Computed values

formula & symmetry & system & functional & remark & highest phonon wavenumber at q = 0 (without LO–TO splitting) [cm⁻¹] & expt. \\
\hline
Al3GaS4Se2 & #8 & - & SevenNet-0 (machine-learned potential) & without LO-TO splitting & 432 & - \\
AgPCO & #11 & - & DFT-LDA & without LO-TO splitting & 1954 & - \\
TiF & #166 & - & r2SCAN+D3(BJ) & without LO-TO splitting & 541 & - \\
BaZnGa & #194 & - & PET-OMat-S (machine-learned potential) & without LO-TO splitting & 168 & - \\
Mg4ZnS5 & #160 & - & GGA-PBEsol & without LO-TO splitting & 410 & - \\
HfRuI6 & #162 & - & rVV10 & without LO-TO splitting & 187 & - \\
CoPt3O6 & #65 & pressurized to 4 GPa & SevenNet-0 (machine-learned potential) & not the ground state; without LO-TO splitting & 701 & - \\
antiperovskite Ca3SnO & Pm-3m & - & rev-vdW-DF2 & without LO-TO splitting & 329 & - \\
LuAl & #221 & -1.6% strain applied along the [001] axis & HSE & without LO-TO splitting & 235 & - \\
CrB-type YSi & Cmcm & +1.6% uniaxial strain along [100], other dimensions held & HSE & without LO-TO splitting & 343 & - \\
Li3SbS3Te & #160 & - & r²SCAN & without LO-TO splitting & 419 & - \\
In4NAs2Bi & #160 & lattice parameters set to In4NAs2Sb values & r²SCAN & without LO-TO splitting & 523 & - \\
AgIn2BiI6 & #146 & - & r²SCAN & without LO-TO splitting & 120 & - \\
InGa2AlSb4 & #160 & - & GGA-PBEsol & without LO-TO splitting & 314 & - \\
ScO2 & P-1 & - & GGA-PBEsol & without LO-TO splitting & 1041 & - \\
Ga4BP4Sb & #160 & pressurized to 3 GPa & r²SCAN & without LO-TO splitting & 576 & - \\
CoPtGe2Si2 & #166 & - & PET-OMat-S (machine-learned potential) & without LO-TO splitting & 297 & - \\
TaAu & #129 & +2.4% strain applied along the [100] axis & GGA-PBEsol & without LO-TO splitting & 182 & - \\
rock salt InAs & #225 & ε = -4.5% along [110], all other strain components zero & r²SCAN & without LO-TO splitting & 150 & unstrained InAs (F-43m): highest zone-centre phonon = 215 cm⁻¹ (polycrystal, far-infrared reflectivity) \\
InGa4P2As3 & #160 & pressurized to 1 GPa & HSE & without LO-TO splitting & 383 & - \\
W2P & I4/mcm & on the lattice of W2B & HSE & without LO-TO splitting & 519 & - \\
Zr2TiSe3Te3 & P3m1 & - & r2SCAN+rVV10 & without LO-TO splitting & 265 & - \\
Zn2Hg2SSe3 & P3m1 & - & r²SCAN & without LO-TO splitting & 306 & - \\
Ga3AlPAs3 & #160 & -2.4% biaxial strain parallel to (11-20) & GGA-PBEsol & without LO-TO splitting & 393 & - \\
CrNi & #123 & - & PET-OMat-S (machine-learned potential) & without LO-TO splitting & 279 & - \\
InGa3Te3S & #156 & - & r2SCAN+D3(BJ) & without LO-TO splitting & 291 & - \\
Mo2CSi & #194 & - & HSE12 & without LO-TO splitting & 623 & - \\
B20 RuGe & #198 & +1.5% biaxial strain parallel to (111) & r²SCAN & without LO-TO splitting & 298 & - \\
CsMgBeCl5 & #1 & - & PET-MAD-S 1.6 (machine-learned potential) & without LO-TO splitting & 636 & - \\
Na2TlInBr4 & #10 & ε = +3% along [100], all other strain components zero & HSE & without LO-TO splitting & 136 & - \\
SrCuSeF & #129 & +2% strain applied along the [110] axis & GGA-PBEsol & without LO-TO splitting & 306 & - \\
ZnCdSn3O8 & #8 & ε = +1.5% along [010], all other strain components zero & r²SCAN & without LO-TO splitting & 661 & - \\